Relaxed structures from a DFT study of Bi on Zn's site in ZnS (F-43m)

They can include metastable forms and reference structures, such as a clean host or a free molecule. Learned potentials proposed many of the starting structures, and made any amorphous part.

A periodic cell (BiS27Zn26, charge -2, net moment 1 μB), relaxed in HSE06:
54
Lattice="-8.0852 0 8.0852 0 8.0852 8.0852 -8.0852 8.0852 0" pbc="T T T"
Zn -8.025 5.548 2.599
Zn -5.37 2.728 2.678
Zn -2.877 0.187 2.885
S -4.022 4.072 4.036
S -6.684 6.79 4.04
S -9.392 9.492 4.036
Zn -8.087 2.73 5.406
Zn -2.667 2.723 5.383
Zn -5.375 5.446 5.387
Zn -8.067 8.105 5.366
Zn -5.444 0.124 5.458
S -6.701 4.083 6.718
S -9.416 6.75 6.711
S -4.026 6.79 6.698
S -6.699 9.438 6.713
S -12.098 9.48 6.741
S -9.398 12.089 6.709
Zn -10.688 2.711 8.024
Zn -2.604 5.535 8.04
Zn -5.398 2.722 8.105
Zn -8.051 5.421 8.066
Zn -10.773 8.098 8.067
Zn -5.351 8.107 8.08
Zn -8.054 10.775 8.065
Bi -8.464 15.181 8.462
S -9.411 4.088 9.428
S -12.124 6.748 9.414
S -6.693 6.75 9.433
S -9.406 9.425 9.42
S -14.8 9.49 9.375
S -4.021 9.497 9.404
S -12.113 12.107 9.364
S -6.692 12.09 9.404
S -10.27 14.382 10.267
Zn -8.012 2.708 10.704
Zn -13.499 8.18 10.711
Zn -10.761 5.442 10.774
Zn -8.053 8.1 10.786
Zn -10.75 10.846 10.764
Zn -13.377 13.484 10.766
S -9.399 6.75 12.138
S -12.075 9.436 12.093
S -6.725 9.482 12.112
S -14.778 12.112 12.084
S -9.341 12.11 12.116
S -12.273 14.861 12.293
Zn -13.421 10.788 13.433
Zn -16.124 13.447 13.447
Zn -10.743 13.48 13.386
Zn -10.695 8.181 13.515
S -14.667 14.726 14.681
S -9.355 9.495 14.812
S -12.065 12.112 14.788
Zn -13.429 13.445 16.13

A periodic cell (BiS27Zn26, charge +3), relaxed in HSE06 with forces of up to 0.13 eV/Å left:
54
Lattice="-8.0852 0 8.0852 0 8.0852 8.0852 -8.0852 8.0852 0" pbc="T T T"
Zn -2.807 2.807 0.094
Zn -5.306 5.304 0.113
Zn -5.376 2.691 2.705
Zn -2.699 5.368 2.702
Zn -2.788 0.099 2.789
Zn -0.098 2.802 2.806
Zn -7.971 5.305 2.779
Zn -5.288 7.968 2.799
S -4.04 4.029 4.045
S -6.736 6.735 4.074
S -9.42 9.419 4.061
Zn -5.295 0.099 5.298
Zn -7.986 2.807 5.276
Zn -0.11 5.303 5.306
Zn -2.802 7.971 5.281
Zn -2.705 2.692 5.383
Zn -10.762 5.428 5.409
Zn -5.38 5.368 5.387
Zn -8.086 8.086 5.427
Zn -5.425 10.769 5.421
S -9.429 6.737 6.743
S -4.063 6.737 6.74
S -6.739 9.425 6.741
S -9.428 12.093 6.743
S -6.747 4.047 6.751
S -12.111 9.418 6.753
Zn -5.28 2.801 7.993
Zn -2.779 5.303 7.977
Bi -8.094 0.056 8.08
Zn -8.084 5.429 8.086
Zn -10.744 8.086 8.086
Zn -5.424 8.087 8.085
Zn -8.085 10.746 8.086
S -9.42 4.047 9.421
S -12.1 6.735 9.434
S -6.739 6.737 9.43
S -9.429 9.425 9.432
S -4.055 9.419 9.419
S -6.737 12.092 9.432
S -12.114 12.142 9.464
S -9.488 14.742 9.499
S -14.708 9.515 9.553
Zn -8.083 8.086 10.744
Zn -10.749 10.768 10.746
Zn -5.409 5.425 10.761
S -9.43 6.737 12.103
S -6.748 9.419 12.112
S -12.131 9.475 12.125
S -14.793 12.142 12.141
S -9.465 12.145 12.112
S -12.127 14.8 12.128
S -9.555 9.528 14.696
S -12.144 12.145 14.79
S -14.759 14.741 14.764

A periodic cell (BiS27Zn26, charge -3), relaxed in HSE06:
54
Lattice="-8.0852 0 8.0852 0 8.0852 8.0852 -8.0852 8.0852 0" pbc="T T T"
Zn -2.324 0.449 2.327
Zn -5.33 2.728 2.671
S -3.978 4.064 4.019
S -6.659 6.737 4.001
S -9.319 9.508 4.048
Zn -8.012 8.069 5.332
Zn -5.345 5.441 5.369
Zn -10.726 10.79 5.362
Zn -5.566 0.124 5.565
S -6.689 4.052 6.671
S -9.379 6.73 6.684
S -3.982 6.743 6.682
S -12.071 9.449 6.709
S -6.661 9.408 6.694
S -9.381 12.069 6.696
Zn -10.642 2.711 7.949
Zn -5.435 2.61 8.042
Zn -8.016 5.398 8.041
Zn -10.743 8.077 8.04
Zn -8.019 10.769 8.036
Zn -5.279 8.083 8.065
Zn -10.782 13.473 8.153
Bi -8.877 15.199 8.718
S -4.021 9.59 9.313
S -12.161 11.957 9.336
S -9.352 4.048 9.404
S -12.076 6.721 9.397
S -6.668 6.742 9.392
S -14.799 9.391 9.357
S -9.368 9.401 9.402
S -6.64 12.072 9.373
S -10.952 14.498 10.442
Zn -8.046 13.588 10.587
Zn -10.696 5.413 10.746
Zn -13.454 8.15 10.707
Zn -16.007 10.77 10.714
Zn -10.738 10.799 10.735
Zn -13.268 13.56 10.717
Zn -8.011 8.073 10.771
S -9.374 12.199 12.008
S -9.349 6.722 12.131
S -12.052 9.414 12.095
S -6.711 9.488 12.089
S -14.759 12.125 12.075
S -12.592 14.644 12.621
Zn -13.41 10.804 13.417
Zn -8.112 10.873 13.367
Zn -10.777 13.527 13.358
Zn -10.661 8.147 13.501
Zn -16.039 13.463 13.51
S -9.304 9.513 14.719
S -12.047 12.104 14.784
S -14.882 14.86 14.944
Zn -13.435 13.473 16.062

A periodic cell (BiS27Zn26, charge -1, net moment 2 μB), relaxed in HSE06:
54
Lattice="-8.0852 0 8.0852 0 8.0852 8.0852 -8.0852 8.0852 0" pbc="T T T"
Zn -5.398 2.761 2.679
Zn -8.099 5.374 2.742
Zn -2.809 0.173 2.806
S -4.039 4.087 4.041
S -6.744 6.762 4.03
S -9.421 9.499 4.06
Zn -5.295 0.172 5.296
Zn -8.1 2.708 5.436
Zn -2.676 2.763 5.401
Zn -5.391 5.445 5.389
Zn -8.094 8.108 5.379
S -6.728 4.083 6.729
S -9.438 6.754 6.728
S -4.03 6.762 6.744
S -6.737 9.441 6.736
S -12.101 9.502 6.744
S -9.419 12.158 6.746
Zn -10.725 2.707 8.059
Zn -5.436 2.711 8.1
Zn -13.421 5.376 8.06
Zn -8.083 5.419 8.082
Zn -2.75 5.375 8.102
Zn -10.787 8.11 8.073
Zn -5.381 8.108 8.092
Zn -8.084 10.797 8.082
Bi -8.121 15.255 8.136
S -9.434 4.08 9.436
S -12.134 6.76 9.422
S -6.727 6.754 9.439
S -9.43 9.443 9.431
S -14.807 9.49 9.434
S -4.06 9.499 9.42
S -12.167 12.087 9.438
S -6.741 12.152 9.419
S -9.923 14.563 9.92
Zn -8.059 2.708 10.727
Zn -13.506 8.15 10.741
Zn -10.774 5.443 10.775
Zn -8.074 8.11 10.786
Zn -10.794 10.79 10.794
Zn -13.461 13.485 10.792
S -9.419 6.76 12.136
S -12.123 9.411 12.128
S -6.743 9.501 12.104
S -14.815 12.092 12.092
S -12.14 14.845 12.14
S -9.433 12.087 12.166
Zn -8.06 5.38 13.425
Zn -10.739 8.15 13.51
Zn -13.457 10.787 13.457
Zn -10.791 13.485 13.457
S -14.4 14.621 14.404
S -9.429 9.485 14.814
S -12.087 12.089 14.814

A periodic cell (BiS27Zn26, charge -1), relaxed in HSE06 with forces of up to 0.13 eV/Å left:
54
Lattice="-8.0852 0 8.0852 0 8.0852 8.0852 -8.0852 8.0852 0" pbc="T T T"
Zn -5.427 2.792 2.664
Zn -2.773 0.135 2.8
Zn -8.102 5.388 2.8
S -4.061 4.095 4.027
S -6.74 6.791 4.024
S -9.416 9.498 4.035
Zn -5.298 0.129 5.322
Zn -2.725 2.707 5.36
Zn -10.769 5.383 5.395
Zn -0.056 5.391 5.382
Zn -5.411 5.457 5.379
Zn -8.098 8.129 5.379
Zn -8.041 2.69 5.468
S -6.72 4.094 6.743
S -9.433 6.767 6.736
S -4.069 6.768 6.737
S -6.726 9.446 6.741
S -9.451 12.053 6.711
S -12.134 9.495 6.751
Bi -8.333 15.316 7.873
Zn -2.679 5.419 8.013
Zn -10.707 2.693 8.133
Zn -5.412 2.752 8.145
Zn -13.37 5.383 8.06
Zn -8.08 5.436 8.09
Zn -10.79 8.128 8.072
Zn -5.394 8.108 8.1
Zn -8.094 10.777 8.076
S -12.144 6.785 9.426
S -9.428 9.444 9.443
S -14.824 9.547 9.418
S -4.066 9.487 9.445
S -12.113 12.128 9.426
S -6.78 12.211 9.39
S -9.427 4.094 9.452
S -6.714 6.747 9.457
S -9.869 14.535 9.899
Zn -8.022 2.743 10.746
Zn -13.536 8.201 10.713
Zn -10.792 5.457 10.764
Zn -8.072 8.106 10.78
Zn -10.798 10.799 10.798
Zn -13.438 13.465 10.806
S -9.43 6.762 12.108
S -12.11 9.406 12.138
S -6.729 9.485 12.108
S -14.814 12.116 12.128
S -9.411 12.048 12.209
S -12.108 14.829 12.159
Zn -10.737 8.1 13.519
Zn -13.45 10.792 13.454
S -14.395 14.549 14.408
S -12.046 12.05 14.84
S -9.388 9.428 14.872

A periodic cell (BiS27Zn26, charge +3), relaxed in DD-RSH-CAM with forces of up to 0.29 eV/Å left:
54
Lattice="-8.0852 0 8.0852 0 8.0852 8.0852 -8.0852 8.0852 0" pbc="T T T"
Zn -2.808 2.806 0.089
Zn -5.313 5.311 0.106
Zn -5.382 2.688 2.701
Zn -2.696 5.368 2.7
Zn -2.779 0.093 2.782
Zn -0.092 2.798 2.804
Zn -7.975 5.31 2.775
Zn -5.29 7.971 2.797
S -4.039 4.025 4.045
S -6.734 6.732 4.069
S -9.42 9.42 4.058
Zn -5.305 0.092 5.306
Zn -7.991 2.806 5.275
Zn -0.103 5.308 5.311
Zn -2.803 7.976 5.281
Zn -10.762 5.426 5.408
Zn -5.383 5.367 5.391
Zn -8.083 8.084 5.422
Zn -10.784 10.773 5.39
Zn -5.422 10.768 5.419
S -6.747 4.041 6.749
S -9.426 6.738 6.745
S -4.058 6.736 6.739
S -6.739 9.424 6.743
S -9.427 12.103 6.744
S -12.117 9.419 6.753
Zn -5.282 2.799 7.997
Zn -2.774 5.307 7.984
Bi -8.083 0.047 8.081
Zn -8.084 5.419 8.085
Zn -10.75 8.083 8.088
Zn -5.418 8.084 8.084
Zn -8.084 10.749 8.086
S -9.422 4.041 9.423
S -12.106 6.734 9.435
S -6.742 6.739 9.427
S -9.428 9.424 9.431
S -4.05 9.421 9.42
S -6.738 12.1 9.431
S -14.727 9.499 9.531
S -12.115 12.143 9.461
S -9.468 14.762 9.478
Zn -10.751 10.768 10.749
Zn -5.408 5.424 10.762
Zn -8.085 8.084 10.751
S -9.432 6.735 12.109
S -6.748 9.421 12.118
S -12.132 9.472 12.123
S -14.796 12.143 12.14
S -9.46 12.147 12.111
S -12.127 14.808 12.128
S -9.535 9.514 14.715
S -12.145 12.147 14.794
S -14.783 14.765 14.785

A periodic cell (BiS27Zn26, charge +2, net moment 1 μB), relaxed in DD-RSH-CAM:
54
Lattice="-8.0852 0 8.0852 0 8.0852 8.0852 -8.0852 8.0852 0" pbc="T T T"
Zn -2.786 2.786 0.063
Zn -5.323 5.322 0.069
Zn -5.382 2.692 2.7
Zn -2.697 5.38 2.699
Zn -2.771 0.058 2.774
Zn -0.064 2.782 2.784
Zn -8.013 5.322 2.762
Zn -5.312 8.01 2.774
S -4.04 4.034 4.044
S -6.738 6.735 4.059
S -9.425 9.422 4.051
Zn -5.313 0.061 5.315
Zn -8.017 2.783 5.301
Zn -0.068 5.321 5.323
Zn -2.777 8.011 5.306
Zn -2.699 2.693 5.387
Zn -10.764 5.412 5.405
Zn -5.383 5.38 5.389
Zn -8.085 8.086 5.414
Zn -5.411 10.768 5.409
S -6.743 4.045 6.746
S -9.429 6.737 6.742
S -4.052 6.737 6.744
S -12.12 9.422 6.747
S -6.739 9.426 6.742
S -9.428 12.109 6.743
Zn -5.302 2.781 8.023
Zn -2.762 5.319 8.019
Bi -8.091 0.047 8.081
Zn -8.085 5.415 8.085
Zn -10.757 8.087 8.086
Zn -5.412 8.087 8.086
Zn -8.084 10.758 8.086
S -9.425 4.044 9.426
S -12.114 6.736 9.431
S -6.739 6.738 9.43
S -9.429 9.426 9.431
S -4.045 9.421 9.426
S -6.738 12.108 9.432
S -12.118 12.135 9.462
S -9.545 14.703 9.549
S -14.676 9.57 9.581
Zn -5.406 5.411 10.765
Zn -8.084 8.087 10.757
Zn -10.761 10.768 10.761
S -9.428 6.737 12.115
S -6.742 9.422 12.12
S -12.129 9.46 12.126
S -14.795 12.136 12.138
S -9.458 12.136 12.118
S -12.128 14.792 12.13
S -9.587 9.58 14.667
S -14.708 14.704 14.711
S -12.139 12.138 14.793

A periodic cell (BiS27Zn26, charge +1), relaxed in DD-RSH-CAM with forces of up to 0.24 eV/Å left:
54
Lattice="-8.0852 0 8.0852 0 8.0852 8.0852 -8.0852 8.0852 0" pbc="T T T"
Zn -2.721 2.728 0.051
Zn -5.396 2.734 2.674
Zn -0.051 2.745 2.734
Zn -5.339 8.057 2.731
Zn -2.783 0.062 2.778
Zn -8.079 5.329 2.761
S -4.038 4.053 4.033
S -6.746 6.742 4.029
S -9.435 9.438 4.052
Zn -5.292 0.062 5.287
Zn -8.018 2.727 5.35
Zn -2.682 2.73 5.388
Zn -10.762 5.382 5.392
Zn -5.384 5.408 5.371
Zn -2.72 8.041 5.351
Zn -8.086 8.089 5.394
Zn -5.386 10.758 5.389
S -6.727 4.06 6.727
S -9.428 6.731 6.728
S -4.042 6.736 6.74
S -12.103 9.44 6.721
S -6.736 9.428 6.735
S -9.416 12.153 6.741
Zn -5.336 2.746 8.02
Zn -13.391 5.327 8.076
Zn -2.77 5.325 8.064
Zn -8.078 5.407 8.077
Zn -10.761 8.09 8.07
Zn -5.399 8.088 8.083
Zn -8.08 10.78 8.076
Bi -8.046 16.036 8.108
S -9.429 4.059 9.428
S -12.125 6.741 9.41
S -6.727 6.728 9.429
S -9.421 9.428 9.42
S -4.058 9.439 9.433
S -12.137 12.089 9.446
S -6.746 12.16 9.409
S -14.701 9.574 9.538
S -9.675 14.648 9.657
Zn -10.784 5.407 10.772
Zn -5.391 5.383 10.765
Zn -8.072 8.088 10.757
Zn -10.766 10.759 10.771
S -9.415 6.736 12.114
S -12.109 9.419 12.131
S -6.722 9.439 12.098
S -14.796 12.088 12.104
S -9.436 12.081 12.149
S -12.118 14.777 12.122
Zn -8.091 5.325 13.387
S -14.581 14.646 14.566
S -9.5 9.518 14.741
S -12.09 12.08 14.801

A periodic cell (BiS27Zn26, net moment 1 μB), relaxed in DD-RSH-CAM:
54
Lattice="-8.0852 0 8.0852 0 8.0852 8.0852 -8.0852 8.0852 0" pbc="T T T"
Bi -7.708 7.566 0.346
Zn -2.807 0.091 2.736
S -4.055 4.077 4.009
S -6.76 6.766 4.016
S -9.452 9.46 4.027
Zn -5.325 0.092 5.255
Zn -2.697 2.753 5.365
Zn -5.4 5.435 5.354
Zn -8.102 8.108 5.372
S -6.749 4.081 6.689
S -9.444 6.748 6.705
S -4.053 6.764 6.707
S -6.75 9.444 6.715
S -12.121 9.462 6.697
S -9.429 12.174 6.72
Zn -5.369 2.774 7.994
Zn -2.791 5.362 8.04
Zn -10.778 8.109 8.047
Zn -8.092 5.415 8.057
Zn -5.402 8.103 8.065
Zn -8.095 10.796 8.056
S -9.458 4.08 9.4
S -6.743 6.746 9.409
S -12.132 6.764 9.389
S -9.436 9.445 9.4
S -4.072 9.476 9.399
S -12.148 12.101 9.425
S -6.761 12.165 9.388
S -14.672 9.651 9.556
S -9.763 14.604 9.703
Zn -10.794 5.434 10.749
Zn -5.404 5.391 10.748
Zn -8.086 8.103 10.749
Zn -5.413 10.833 10.737
Zn -8.151 2.769 10.776
Zn -13.431 8.099 10.802
Zn -10.784 10.778 10.77
Zn -8.1 13.421 10.841
S -9.442 6.764 12.098
S -12.091 9.421 12.144
S -6.751 9.476 12.078
S -14.812 12.098 12.088
S -12.137 14.798 12.096
S -9.441 12.073 12.156
Zn -8.108 5.362 13.361
Zn -10.785 13.471 13.449
Zn -10.725 8.129 13.511
Zn -13.466 10.776 13.452
Zn -8.104 10.754 13.501
S -14.524 14.601 14.47
S -12.076 12.071 14.793
S -9.378 9.416 14.857
Zn -10.733 10.752 16.132
Zn -13.389 13.417 16.134

A periodic cell (BiS27Zn26, charge -1), relaxed in DD-RSH-CAM with forces of up to 0.12 eV/Å left:
54
Lattice="-8.0852 0 8.0852 0 8.0852 8.0852 -8.0852 8.0852 0" pbc="T T T"
Zn -5.425 2.798 2.664
Zn -2.771 0.149 2.822
Zn -8.097 5.393 2.813
S -4.049 4.088 4.035
S -6.725 6.804 4.023
S -9.392 9.506 4.048
Zn -5.292 0.143 5.334
Zn -2.707 2.71 5.372
Zn -10.757 5.393 5.408
Zn -0.052 5.395 5.382
Zn -5.402 5.457 5.373
Zn -8.08 8.126 5.391
Zn -8.029 2.692 5.477
S -6.705 4.104 6.746
S -9.416 6.769 6.748
S -4.071 6.778 6.732
S -6.715 9.451 6.749
S -9.431 12.063 6.721
S -12.116 9.502 6.767
Bi -8.33 15.316 7.909
Zn -2.655 5.447 7.998
Zn -10.707 2.704 8.145
Zn -5.395 2.761 8.149
Zn -13.37 5.394 8.07
Zn -8.066 5.43 8.102
Zn -10.775 8.125 8.085
Zn -5.388 8.107 8.109
Zn -8.081 10.778 8.087
S -12.14 6.797 9.437
S -14.831 9.546 9.396
S -12.094 12.151 9.418
S -6.778 12.224 9.397
S -9.421 4.105 9.466
S -6.706 6.749 9.466
S -9.418 9.449 9.452
S -4.065 9.492 9.452
S -9.883 14.535 9.924
Zn -13.534 8.218 10.711
Zn -8.01 2.746 10.75
Zn -10.793 5.458 10.774
Zn -8.065 8.104 10.787
Zn -10.791 10.815 10.794
Zn -13.42 13.472 10.808
S -9.43 6.77 12.115
S -12.103 9.424 12.14
S -6.724 9.491 12.109
S -14.804 12.133 12.13
S -9.407 12.052 12.221
S -12.105 14.836 12.177
Zn -10.735 8.113 13.524
Zn -13.448 10.803 13.462
S -14.411 14.57 14.423
S -12.044 12.064 14.846
S -9.381 9.439 14.89

A periodic cell (BiS27Zn26, charge -2, net moment 1 μB), relaxed in DD-RSH-CAM:
54
Lattice="-8.0852 0 8.0852 0 8.0852 8.0852 -8.0852 8.0852 0" pbc="T T T"
Zn -8.029 5.536 2.609
Zn -5.367 2.73 2.674
Zn -2.883 0.184 2.892
S -4.022 4.072 4.036
S -6.684 6.792 4.04
S -9.387 9.495 4.032
Zn -8.08 2.727 5.41
Zn -2.664 2.725 5.38
Zn -5.372 5.446 5.383
Zn -8.068 8.104 5.367
Zn -5.449 0.138 5.463
S -6.699 4.09 6.715
S -9.417 6.75 6.71
S -4.026 6.793 6.697
S -6.7 9.441 6.714
S -12.091 9.486 6.742
S -9.399 12.092 6.714
Zn -10.681 2.711 8.022
Zn -2.614 5.522 8.043
Zn -5.402 2.72 8.098
Zn -8.051 5.421 8.067
Zn -10.775 8.093 8.067
Zn -5.352 8.106 8.081
Zn -8.057 10.773 8.069
Bi -8.47 15.177 8.467
S -9.414 4.093 9.43
S -12.128 6.75 9.416
S -6.693 6.75 9.434
S -9.407 9.419 9.42
S -14.814 9.48 9.353
S -4.018 9.5 9.399
S -12.114 12.102 9.36
S -6.697 12.094 9.405
S -10.273 14.37 10.27
Zn -8.009 2.708 10.697
Zn -13.506 8.182 10.704
Zn -10.764 5.444 10.776
Zn -8.053 8.096 10.788
Zn -10.746 10.844 10.761
Zn -13.368 13.486 10.763
S -9.401 6.751 12.141
S -12.073 9.433 12.091
S -6.725 9.488 12.105
S -14.775 12.117 12.08
S -9.336 12.106 12.116
S -12.281 14.864 12.302
Zn -13.419 10.787 13.432
Zn -10.739 13.482 13.378
Zn -10.686 8.182 13.523
Zn -16.124 13.45 13.451
S -14.674 14.74 14.689
S -9.333 9.487 14.827
S -12.062 12.116 14.785
Zn -13.433 13.448 16.13

A periodic cell (BiS27Zn26, charge -3), relaxed in DD-RSH-CAM with forces of up to 0.12 eV/Å left:
54
Lattice="-8.0852 0 8.0852 0 8.0852 8.0852 -8.0852 8.0852 0" pbc="T T T"
Zn -2.331 0.45 2.337
Zn -5.33 2.734 2.672
S -3.979 4.069 4.02
S -6.666 6.735 3.994
S -9.313 9.512 4.059
Zn -8.01 8.064 5.337
Zn -5.345 5.442 5.366
Zn -10.727 10.796 5.362
Zn -5.581 0.143 5.577
S -6.688 4.056 6.668
S -9.381 6.726 6.684
S -3.98 6.739 6.685
S -6.657 9.408 6.696
S -12.064 9.455 6.708
S -9.38 12.075 6.699
Zn -10.634 2.704 7.946
Zn -5.444 2.603 8.035
Zn -8.017 5.395 8.042
Zn -10.743 8.073 8.039
Zn -8.019 10.767 8.039
Zn -5.277 8.077 8.07
Zn -10.785 13.456 8.154
Bi -8.887 15.206 8.712
S -14.813 9.378 9.341
S -4.026 9.595 9.312
S -12.171 11.944 9.338
S -9.353 4.046 9.406
S -12.075 6.72 9.398
S -6.668 6.737 9.393
S -9.367 9.395 9.402
S -6.643 12.082 9.372
S -10.94 14.479 10.445
Zn -8.059 13.588 10.584
Zn -10.695 5.412 10.748
Zn -13.458 8.148 10.701
Zn -16.003 10.766 10.71
Zn -10.738 10.791 10.736
Zn -13.257 13.56 10.719
Zn -8.009 8.068 10.771
S -9.373 12.194 12.005
S -9.348 6.721 12.133
S -12.051 9.406 12.099
S -6.712 9.495 12.08
S -14.751 12.131 12.067
S -12.602 14.667 12.625
Zn -10.778 13.536 13.339
Zn -13.407 10.803 13.415
Zn -8.105 10.874 13.365
Zn -10.651 8.143 13.512
Zn -16.032 13.469 13.512
S -9.279 9.507 14.726
S -12.037 12.109 14.776
S -14.897 14.879 14.959
Zn -13.433 13.478 16.055

A periodic cell (BiS27Zn26, charge -1, net moment 2 μB), relaxed in DD-RSH-CAM:
54
Lattice="-8.0852 0 8.0852 0 8.0852 8.0852 -8.0852 8.0852 0" pbc="T T T"
Zn -5.395 2.762 2.679
Zn -8.099 5.369 2.744
Zn -2.809 0.185 2.807
S -4.038 4.09 4.04
S -6.745 6.766 4.028
S -9.416 9.505 4.059
Zn -5.297 0.188 5.299
Zn -8.097 2.701 5.447
Zn -2.676 2.764 5.397
Zn -5.389 5.45 5.386
Zn -8.095 8.108 5.379
S -6.727 4.09 6.727
S -9.442 6.753 6.724
S -4.03 6.765 6.744
S -6.732 9.443 6.731
S -12.097 9.51 6.746
S -9.419 12.154 6.745
Zn -10.715 2.702 8.059
Zn -5.445 2.704 8.097
Zn -13.421 5.375 8.059
Zn -8.083 5.421 8.082
Zn -2.751 5.37 8.102
Zn -10.786 8.109 8.072
Zn -5.381 8.108 8.093
Zn -8.084 10.789 8.082
Bi -8.126 15.247 8.141
S -9.435 4.086 9.437
S -12.134 6.764 9.42
S -6.724 6.752 9.443
S -9.435 9.444 9.435
S -14.829 9.472 9.411
S -4.06 9.505 9.415
S -12.174 12.08 9.435
S -6.74 12.147 9.419
S -9.927 14.566 9.925
Zn -8.059 2.703 10.717
Zn -13.514 8.152 10.733
Zn -10.775 5.447 10.776
Zn -8.072 8.109 10.786
Zn -10.798 10.79 10.799
Zn -13.454 13.485 10.798
S -9.419 6.764 12.136
S -12.124 9.402 12.128
S -6.745 9.508 12.1
S -14.817 12.087 12.087
S -12.143 14.859 12.144
S -9.43 12.079 12.174
Zn -8.058 5.379 13.425
Zn -10.731 8.151 13.517
Zn -13.453 10.788 13.453
Zn -10.796 13.484 13.451
S -14.404 14.634 14.408
S -9.407 9.467 14.835
S -12.081 12.085 14.816

A periodic cell (BiS27Zn26, charge -1), relaxed in DD-RSH-CAM with forces of up to 0.16 eV/Å left:
54
Lattice="-8.0852 0 8.0852 0 8.0852 8.0852 -8.0852 8.0852 0" pbc="T T T"
Zn -5.44 2.811 2.653
Zn -2.783 0.151 2.799
Zn -8.111 5.393 2.807
S -4.066 4.101 4.024
S -6.742 6.803 4.022
S -9.417 9.511 4.032
Zn -5.298 0.145 5.312
Zn -2.73 2.716 5.357
Zn -10.769 5.385 5.394
Zn -0.054 5.384 5.373
Zn -5.411 5.467 5.375
Zn -8.103 8.135 5.377
Zn -8.045 2.679 5.488
S -6.721 4.107 6.742
S -9.435 6.774 6.734
S -4.065 6.773 6.739
S -6.724 9.444 6.739
S -9.451 12.056 6.713
S -12.138 9.507 6.751
Bi -8.275 15.233 7.916
Zn -2.689 5.411 8.018
Zn -10.687 2.681 8.131
Zn -5.427 2.751 8.143
Zn -13.362 5.384 8.051
Zn -8.081 5.443 8.091
Zn -10.793 8.132 8.068
Zn -5.39 8.11 8.105
Zn -8.095 10.769 8.075
S -12.148 6.795 9.424
S -9.43 9.441 9.444
S -14.862 9.523 9.381
S -4.074 9.503 9.445
S -12.119 12.12 9.428
S -6.795 12.226 9.375
S -9.429 4.106 9.454
S -6.712 6.75 9.46
S -9.894 14.537 9.906
Zn -8.025 2.742 10.733
Zn -13.55 8.21 10.7
Zn -10.799 5.465 10.765
Zn -8.069 8.107 10.784
Zn -10.8 10.792 10.802
Zn -13.437 13.466 10.808
S -9.43 6.765 12.111
S -12.104 9.391 12.143
S -6.73 9.5 12.102
S -14.812 12.109 12.122
S -9.413 12.039 12.217
S -12.108 14.832 12.157
Zn -10.713 8.107 13.543
Zn -13.444 10.785 13.452
S -14.377 14.542 14.376
S -12.034 12.039 14.836
S -9.338 9.388 14.923

A periodic cell (BiS27Zn26, atomic moments summing to 0.7 μB), relaxed in r2SCAN:
54
Lattice="-8.0852 0 8.0852 0 8.0852 8.0852 -8.0852 8.0852 0" pbc="T T T"
Zn -2.721 2.776 0.092
Zn -5.39 2.75 2.726
Zn -2.756 0.085 2.829
Zn -8.069 5.362 2.797
S -4.031 4.075 4.076
S -6.733 6.755 4.067
S -9.422 9.468 4.089
Zn -5.282 0.081 5.35
Zn -8.025 2.768 5.393
Zn -10.771 5.391 5.419
Zn -5.383 5.432 5.419
Zn -8.082 8.103 5.418
Zn -2.739 8.097 5.366
Zn -10.765 10.825 5.429
Zn -5.388 10.781 5.396
S -6.715 4.072 6.768
S -9.426 6.742 6.76
S -4.043 6.758 6.779
S -6.731 9.443 6.768
S -12.103 9.465 6.769
S -9.416 12.156 6.779
Bi -0.355 7.603 7.758
Zn -13.388 5.364 8.123
Zn -8.075 5.416 8.111
Zn -10.766 8.104 8.105
Zn -5.389 8.113 8.123
Zn -13.513 10.762 8.122
Zn -8.074 10.799 8.11
Zn -10.869 13.418 8.12
S -14.836 9.458 9.442
S -9.422 4.076 9.477
S -6.724 6.748 9.466
S -12.119 6.758 9.458
S -9.419 9.444 9.456
S -4.045 9.459 9.481
S -12.175 12.073 9.462
S -6.737 12.169 9.452
S -9.739 14.592 9.787
Zn -10.772 5.432 10.81
Zn -13.521 8.127 10.753
Zn -8.067 8.111 10.799
Zn -16.154 10.766 10.764
Zn -10.791 10.777 10.802
Zn -13.473 13.471 10.803
S -9.412 6.759 12.149
S -12.16 9.418 12.116
S -14.817 12.078 12.106
S -6.716 9.455 12.152
S -9.439 12.096 12.165
S -12.12 14.801 12.158
Zn -16.16 13.423 13.417
S -14.493 14.596 14.547
S -9.604 9.667 14.683
S -12.111 12.099 14.836
